According to DFT (PBEsol), AgCu2AuSn2 (space group I4mm) (at 1.5 GPa) has a volume of 17.5 Å³/atom. At the DFT (PBE) level, Zr₆IrNi₆Al₁₆ (space group Fm-3m, #225) shows a volume of 15.3 Å³/atom. At the LAK level, HfZrN (space group Cmmm, #65) (at 8 gigapascals) shows a calculated band gap of 0.00 eV. According to DFT (r2SCAN), WTi₃Si₃Ge (space group Pm, #6) (biaxial ε∥ = +2.4%, (001) plane) has a volume of 15.4 Å³/atom. According to HSE06@PBE, GeSi3O8 (space group P2/m) has a calculated smallest direct gap of 5.506 eV. At the AM05 level, TaNbO₅ (space group C2/m, #12) (uniaxial [010] strain of -3.6%) shows a calculated smallest direct gap of 2.229 eV. According to SevenNet-l3i5 (machine-learned potential), HgZn₅Se₆ (space group Pm, #6) (biaxial ε∥ = -1%, (001) plane) has an energy relative to the unstrained cell of 1.520 meV/atom and a mean in-plane stress, positive in tension of -0.995 GPa. At the DFT (PBEsol) level, ordered InTe₀.₅S₀.₅ (space group Ima2, #46) shows a lattice constant a of 6.741 Å, a lattice constant b of 8.129 Å, a lattice constant c of 8.093 Å, a density of 5.831 g/cm³, a mean distance to the nearest neighbour of 2.796 Å and a shortest distance from Te to its first shell of neighbours of 2.820 Å. At the WC level, MoTiTe₄ (space group P4/mmm, #123) ((001) in-plane biaxial strain of +1.5%, no out-of-plane cell relaxation) shows a calculated band gap of 0.00 eV. According to DFT (PBE), ordered Na₁.₅Li₁.₅Bi (space group P3m1, #156) has a bulk modulus of 19 GPa. At the PET-MAD-S 1.6 (machine-learned potential) level, ordered Hg₀.₂Zn₀.₈S₀.₆Se₀.₄ (space group Cm, #8) (biaxial ε∥ = -2%, (0001) plane) shows an energy relative to the unstrained cell of 6.822 meV/atom and a mean in-plane stress, positive in tension of -2.541 GPa. According to DFT (PBEsol), ordered GaP₀.₂As₀.₆Sb₀.₂ (space group R3m, #160) (lattice parameters set to In₅PAs₃Sb values) has a mean distance to the nearest neighbour of 2.608 Å and a mean distance from the Ga site to its 4 nearest neighbours of 2.657 Å. According to LAK, ScGaSnO₅ (space group P2/m, #10) has a calculated smallest direct gap of 2.901 eV. At the HSEsol level, PdTe₂ (space group Pa-3, #205) (at 1 gigapascals) shows a calculated band gap of 0.00 eV. Experimentally, PdTe2 (P-3m1) at ambient pressure has a band gap of 0 eV (a metal, no gap). According to MACE-MPA-0 (machine-learned potential), AlTaS₄ (space group Cmmm, #65) (uniaxial [100] strain of +1%) has an energy relative to the unstrained cell of 1.229 meV/atom and a uniaxial stress, positive in tension of 1.894 GPa. According to DFT (PBEsol), a 2D sheet of In₅GaTe₆ has a calculated band gap of 1.61 eV. At the DFT (PBEsol) level, Sr2BiTaO6 (space group Amm2) (+2% biaxial strain in the (010) plane) shows an energy relative to the unstrained cell of 3.157 meV/atom and a mean in-plane stress, positive in tension of 1.702 GPa. According to DFT (PBE), a sheet of ZrReSe4 has a calculated band gap of 0.00 eV. At the DFT (PBE) level, Mn₃Ni₃Sn₂ (space group Pm, #6) (uniaxial [100] strain of -1.2%) shows a density of states within about 0.2 eV of the Fermi level of 0.739 states/eV per atom, a spin polarisation near the Fermi level of -3.47 %, a largest spin moment on one atom of 3.296 μB, an energy relative to the unstrained cell of 0.925 meV/atom and a uniaxial stress, positive in tension of -1.712 GPa. At the PET-OMAD-S (machine-learned potential) level, ScAg (space group P4/nmm, #129) shows a lowest optical phonon at the zone centre (negative if imaginary) of 110.3 cm⁻¹. According to SCAN, InGaNAs (space group Pmm2, #25) ((100) in-plane biaxial strain of -3%, no out-of-plane cell relaxation) has a density of states within about 0.2 eV of the Fermi level of 0.167 states/eV per atom and a mean Fermi velocity of 4.346 10⁵ m/s. According to r2SCAN+rVV10, WHfSTe3 (space group P3m1) (on the lattice of WMoSTe3) has a density of states within about 0.2 eV of the Fermi level of 0.390 states/eV per atom. At the DFT (PBEsol) level, Sn4Cd2Se3Te3 (space group P2/m) (at 4 GPa) shows a calculated band gap of 0.00 eV. At the DFT (r2SCAN) level, SrSi₆N₈ (space group Imm2, #44) (uniaxial [001] strain of -1.5%) shows a longest distance from Si to its first shell of neighbours of 1.759 Å and a mean transverse strain of 0.273 %.